Calculated properties

1. Ga2Al7As9 (P63cm): HSE06 hybrid DFT calculated VBM–CBM gap 2.22 eV
2. monoclinic InMo3SeS2 (Pm): HSE06 hybrid DFT calculated VBM–CBM gap 0.00 eV
3. triclinic Ca2MgMoO6 (P-1): HSE06 hybrid DFT calculated VBM–CBM gap 3.69 eV
4. monoclinic scandium orthotantalate (ScTaO4) (C2/m): HSE06 hybrid DFT calculated VBM–CBM gap 5.26 eV
5. monoclinic NbSiP (C2/m): r2SCAN meta-GGA calculated VBM–CBM gap 0.00 eV
6. tetragonal Cu2BeSiS4 (I-42m): HSE06 hybrid DFT calculated VBM–CBM gap 2.71 eV
7. KNa5Ba3O6 (P21/m): PBE0 calculated VBM–CBM gap 4.66 eV
8. BeAl2Si34C36 (Cm): DD-r²SCANH calculated VBM–CBM gap 3.33 eV
9. triclinic BiSb3O6 (P-1): HSE06 hybrid DFT calculated VBM–CBM gap 3.19 eV
10. CaB2O4 (Pbcn): HSE06 hybrid DFT calculated VBM–CBM gap 7.23 eV
11. orthorhombic cadmium silicon diphosphide (CdSiP2) (Pna21): HSE06 hybrid DFT calculated VBM–CBM gap 2.33 eV; vs expt.: CdSiP2 (chalcopyrite, I-42d): band gap 2.2 eV (298 K)
12. tetragonal Pb16PdZr3Ti12O48 (I4mm): r²SCANh calculated VBM–CBM gap 2.23 eV
13. marcasite-type iron diselenide: HSE06 hybrid DFT calculated VBM–CBM gap 1.58 eV; vs expt.: band gap 0.9 eV
14. rhombohedral Ba3Ge2Po6 (R-3c): HSE06 hybrid DFT calculated VBM–CBM gap 1.53 eV
15. rhombohedral Cs2NaYBr6 (R-3m): r2SCAN meta-GGA calculated VBM–CBM gap 4.69 eV
16. rhombohedral MgTe6O13 (R-3): DD-r²SCANH with spin-orbit coupling calculated VBM–CBM gap 4.90 eV
17. tetragonal KNaNi2Rh2AlSi3 (P4mm): r2SCAN meta-GGA calculated VBM–CBM gap 0.00 eV
18. ScGeSe3 (P-31m): DD-RSH-CAM with spin-orbit coupling calculated VBM–CBM gap 1.91 eV
19. triclinic Y8PdIn7O24 (P-1): r²SCANh calculated VBM–CBM gap 2.21 eV
20. tetragonal AlTi35N40 (P4mm): r2SCAN meta-GGA calculated VBM–CBM gap 0.00 eV
21. MgSb2Te4 (Fd-3m): HSE06 hybrid DFT calculated VBM–CBM gap 1.12 eV
22. tetragonal W2O3(PO4)2 (P42/m): HSE06 hybrid DFT calculated VBM–CBM gap 4.18 eV
23. Rb3La2AuS4 (P21/m): HSE06 hybrid DFT calculated VBM–CBM gap 1.31 eV
24. tetragonal RbAg2TaTe4 (I-42m): HSE06 hybrid DFT calculated VBM–CBM gap 0.51 eV
25. hexagonal lead sulphide (PbS) (P-6m2): r2SCAN meta-GGA calculated VBM–CBM gap 0.76 eV; vs expt.: PbS (Fm-3m): band gap 0.41 eV (direct)
26. AgSbO3 (C2/m): HSE06 hybrid DFT calculated VBM–CBM gap 1.71 eV; vs expt.: AgSbO3 (R-3): optical gap 2.5 eV (at room temperature, by spectroscopic ellipsometry, on a pressed pellet)
27. NaBiO3 (P-1): HSE06 hybrid DFT calculated VBM–CBM gap 2.63 eV; vs expt.: NaBiO3 (R-3): band gap 2.6 eV
28. monoclinic zirconium tungstate (ZrW2O8) (P21/m): HSE06 hybrid DFT calculated VBM–CBM gap 0.00 eV; vs expt.: ZrW2O8 (P213): band gap 4.0 eV (powder)
29. tetragonal Ag16Ga8AlB7O32 (I-4): r²SCANh calculated VBM–CBM gap 1.80 eV
30. orthorhombic K2ZrO2(O2) (Pbcn): HSE06 hybrid DFT calculated VBM–CBM gap 5.57 eV
31. monoclinic Cd2ScTaO6 (P21/c): DD-r²SCANH with spin-orbit coupling calculated VBM–CBM gap 4.96 eV
32. monoclinic Cs2Cd2O3 (C2/m): r²SCANh calculated VBM–CBM gap 2.06 eV